Simulation summary

Sr5CaZn4 (P4/mmm)
functional: DFT (PBEsol)
elastic constant C33: 40.58 GPa
elastic constant C44: 18.16 GPa
Poisson's ratio (Hill average): 0.233
longitudinal speed of sound in a polycrystal: 3.384 km/s
transverse speed of sound in a polycrystal: 1.997 km/s
elastic Debye temperature: 209.0 K

BaAu2SnSb (I-4m2)
functional: DFT (PBEsol)
elastic constant C33: 80.09 GPa
elastic constant C44: 24.63 GPa
Poisson's ratio (Hill average): 0.365
longitudinal speed of sound in a polycrystal: 3.132 km/s
transverse speed of sound in a polycrystal: 1.442 km/s
elastic Debye temperature: 163.2 K

GaZnAu4Sc2 (R-3m, No. 166)
functional: DFT (PBEsol)
elastic constant C33: 170.8 GPa
elastic constant C44: 14.23 GPa
Poisson's ratio (Hill average): 0.433
longitudinal speed of sound in a polycrystal: 3.491 km/s
transverse speed of sound in a polycrystal: 1.203 km/s
elastic Debye temperature: 157.9 K

SrPdSi3 (I4mm)
functional: DFT (PBEsol)
elastic constant C33: 156.8 GPa
elastic constant C44: 59.72 GPa
Poisson's ratio (Hill average): 0.292
longitudinal speed of sound in a polycrystal: 5.608 km/s
transverse speed of sound in a polycrystal: 3.042 km/s
elastic Debye temperature: 384.2 K
experimental value: Debye temperature 359 K (polycrystal, calorimetric, low-temperature heat capacity)

Ag2CuSnTe4 (I-42m)
functional: DFT (PBEsol)
elastic constant C33: 65.21 GPa
elastic constant C44: 19.09 GPa
Poisson's ratio (Hill average): 0.387
longitudinal speed of sound in a polycrystal: 3.283 km/s
transverse speed of sound in a polycrystal: 1.410 km/s
elastic Debye temperature: 152.8 K

PdMgSrGe2 (I-4m2, No. 119)
functional: DFT (PBEsol)
elastic constant C33: 140.2 GPa
elastic constant C44: 49.55 GPa
Poisson's ratio (Hill average): 0.253
longitudinal speed of sound in a polycrystal: 4.680 km/s
transverse speed of sound in a polycrystal: 2.690 km/s
elastic Debye temperature: 326.0 K

GaPd2Sr (P6_3/mmc, No. 194)
functional: DFT (PBEsol)
elastic constant C33: 71.91 GPa
elastic constant C44: 20.48 GPa
Poisson's ratio (Hill average): 0.303
longitudinal speed of sound in a polycrystal: 3.671 km/s
transverse speed of sound in a polycrystal: 1.952 km/s
elastic Debye temperature: 234.7 K

Rh8Cr (I4/mmm, No. 139)
functional: DFT (PBEsol)
elastic constant C33: 459.9 GPa
elastic constant C44: 220.2 GPa
Poisson's ratio (Hill average): 0.252
longitudinal speed of sound in a polycrystal: 6.588 km/s
transverse speed of sound in a polycrystal: 3.793 km/s
elastic Debye temperature: 529.9 K

MgCa4Sr (P4/mmm, No. 123)
functional: DFT (PBEsol)
elastic constant C33: 21.66 GPa
elastic constant C44: 14.15 GPa
Poisson's ratio (Hill average): 0.280
longitudinal speed of sound in a polycrystal: 4.018 km/s
transverse speed of sound in a polycrystal: 2.220 km/s
elastic Debye temperature: 217.0 K

Y3Cu2In3 (P-62m)
functional: DFT (PBEsol)
elastic constant C33: 87.21 GPa
elastic constant C44: 56.80 GPa
Poisson's ratio (Hill average): 0.292
longitudinal speed of sound in a polycrystal: 4.193 km/s
transverse speed of sound in a polycrystal: 2.272 km/s
elastic Debye temperature: 268.8 K

Zr3S3Se2Te (P3m1, No. 156)
functional: rVV10
elastic constant C33: 43.41 GPa
elastic constant C44: 10.25 GPa
Poisson's ratio (Hill average): 0.249

Ru2NiAl2 (I4mm)
functional: DFT (PBEsol)
elastic constant C33: 299.4 GPa
elastic constant C44: 133.8 GPa
Poisson's ratio (Hill average): 0.302
longitudinal speed of sound in a polycrystal: 6.516 km/s
transverse speed of sound in a polycrystal: 3.471 km/s
elastic Debye temperature: 495.0 K

AlGaInSb3 (P3m1, No. 156)
functional: DFT (PBEsol)
elastic constant C33: 92.65 GPa
elastic constant C44: 22.73 GPa
Poisson's ratio (Hill average): 0.279
Vickers hardness (empirical estimate): 3.795 GPa

GaTi3Zr3Sb2 (P-62m, No. 189)
functional: DFT (PBEsol)
elastic constant C33: 168.0 GPa
elastic constant C44: 85.45 GPa
Poisson's ratio (Hill average): 0.275

AlSc2N3 (I4/mmm, No. 139)
functional: DFT (r2SCAN)
elastic constant C33: 408.1 GPa
elastic constant C44: 196.2 GPa
Poisson's ratio (Hill average): 0.191
longitudinal speed of sound in a polycrystal: 10.31 km/s
transverse speed of sound in a polycrystal: 6.376 km/s
elastic Debye temperature: 956.4 K

Pt6Y2P (R-3m, No. 166)
functional: DFT (PBEsol)
elastic constant C33: 286.6 GPa
elastic constant C44: 57.07 GPa
Poisson's ratio (Hill average): 0.339
longitudinal speed of sound in a polycrystal: 4.405 km/s
transverse speed of sound in a polycrystal: 2.175 km/s
elastic Debye temperature: 282.4 K

HfPd5Al (P4/mmm)
functional: optB88-vdW
elastic constant C33: 222.1 GPa
elastic constant C44: 72.51 GPa
Poisson's ratio (Hill average): 0.317

NiCa6Sb2 (P-62m, No. 189)
functional: DFT (PBEsol)
elastic constant C33: 63.61 GPa
elastic constant C44: 23.27 GPa
Poisson's ratio (Hill average): 0.259
longitudinal speed of sound in a polycrystal: 4.410 km/s
transverse speed of sound in a polycrystal: 2.516 km/s
elastic Debye temperature: 272.2 K

Al5CuNi2 (R3m, No. 160)
functional: DFT (PBEsol)
elastic constant C33: 238.9 GPa
elastic constant C44: 64.66 GPa
Poisson's ratio (Hill average): 0.299
longitudinal speed of sound in a polycrystal: 6.254 km/s
transverse speed of sound in a polycrystal: 3.346 km/s
elastic Debye temperature: 465.8 K

Zr5RuCo4 (P4/mmm)
functional: DFT (PBEsol)
elastic constant C33: 207.2 GPa
elastic constant C44: 43.91 GPa
largest spin moment on one atom: 0.000 μB
Poisson's ratio (Hill average): 0.352
longitudinal speed of sound in a polycrystal: 5.042 km/s
transverse speed of sound in a polycrystal: 2.406 km/s

TlLuPo2 (R-3m, No. 166)
functional: optB88-vdW
elastic constant C33: 52.53 GPa
elastic constant C44: 26.14 GPa
Poisson's ratio (Hill average): 0.252
longitudinal speed of sound in a polycrystal: 2.552 km/s
transverse speed of sound in a polycrystal: 1.469 km/s
elastic Debye temperature: 146.5 K

Ga4Ti2Ca (I4/mmm, No. 139)
functional: hybrid DFT (HSE06)
elastic constant C33: 121.3 GPa
elastic constant C44: 54.86 GPa
Poisson's ratio (Hill average): 0.254
longitudinal speed of sound in a polycrystal: 5.377 km/s
transverse speed of sound in a polycrystal: 3.090 km/s
elastic Debye temperature: 390.5 K

Al3PtW2 (R-3m, No. 166)
functional: hybrid DFT (HSE06)
elastic constant C33: 504.5 GPa
elastic constant C44: 127.6 GPa
Poisson's ratio (Hill average): 0.240
longitudinal speed of sound in a polycrystal: 5.667 km/s
transverse speed of sound in a polycrystal: 3.316 km/s
elastic Debye temperature: 448.3 K

Bi2ZrHf3As2 (P3m1, No. 156)
functional: DFT (PBEsol)
elastic constant C33: 175.1 GPa
elastic constant C44: 106.1 GPa
Poisson's ratio (Hill average): 0.282
longitudinal speed of sound in a polycrystal: 4.114 km/s
transverse speed of sound in a polycrystal: 2.267 km/s
elastic Debye temperature: 268.5 K

Ga3Pd2Y3Ge (P-62m, No. 189)
functional: DFT (PBEsol)
elastic constant C33: 138.3 GPa
elastic constant C44: 50.27 GPa
Poisson's ratio (Hill average): 0.283
longitudinal speed of sound in a polycrystal: 4.747 km/s
transverse speed of sound in a polycrystal: 2.611 km/s
elastic Debye temperature: 321.9 K

Ni2La3N3P2 (I4/mmm, No. 139)
functional: DFT (PBEsol)
elastic constant C33: 337.4 GPa
elastic constant C44: 82.48 GPa
Poisson's ratio (Hill average): 0.272
longitudinal speed of sound in a polycrystal: 6.199 km/s
transverse speed of sound in a polycrystal: 3.469 km/s
elastic Debye temperature: 465.2 K

Al5Pd2Zr (I4/mmm, No. 139)
functional: DFT (PBEsol)
elastic constant C33: 225.8 GPa
elastic constant C44: 89.74 GPa
Poisson's ratio (Hill average): 0.242
longitudinal speed of sound in a polycrystal: 6.357 km/s
transverse speed of sound in a polycrystal: 3.709 km/s
elastic Debye temperature: 490.0 K

AlPd2Pt (I4/mcm, No. 140)
functional: DFT (PBEsol)
elastic constant C33: 282.1 GPa
elastic constant C44: 86.55 GPa
Poisson's ratio (Hill average): 0.361
longitudinal speed of sound in a polycrystal: 4.825 km/s
transverse speed of sound in a polycrystal: 2.253 km/s
elastic Debye temperature: 310.9 K

Co2BaB2 (I4/mmm, No. 139)
functional: DFT (PBEsol)
elastic constant C33: 152.8 GPa
elastic constant C44: 35.44 GPa
Poisson's ratio (Hill average): 0.261
longitudinal speed of sound in a polycrystal: 5.436 km/s
transverse speed of sound in a polycrystal: 3.092 km/s
elastic Debye temperature: 419.5 K

Ti3N (R-3c)
functional: DFT (PBEsol)
elastic constant C33: 290.6 GPa
elastic constant C44: 88.81 GPa
Poisson's ratio (Hill average): 0.281
longitudinal speed of sound in a polycrystal: 7.598 km/s
transverse speed of sound in a polycrystal: 4.190 km/s
elastic Debye temperature: 584.9 K

CaMnNiP2 (I-4m2)
functional: DFT (PBEsol)
elastic constant C33: 86.22 GPa
elastic constant C44: 93.23 GPa
Poisson's ratio (Hill average): 0.190
longitudinal speed of sound in a polycrystal: 6.300 km/s
transverse speed of sound in a polycrystal: 3.899 km/s
elastic Debye temperature: 530.0 K

Mn3Nb2Ta (P4/mmm, No. 123)
functional: DFT (PBEsol)
elastic constant C33: 476.7 GPa
elastic constant C44: 73.65 GPa
Poisson's ratio (Hill average): 0.315
longitudinal speed of sound in a polycrystal: 6.020 km/s
transverse speed of sound in a polycrystal: 3.127 km/s
elastic Debye temperature: 433.6 K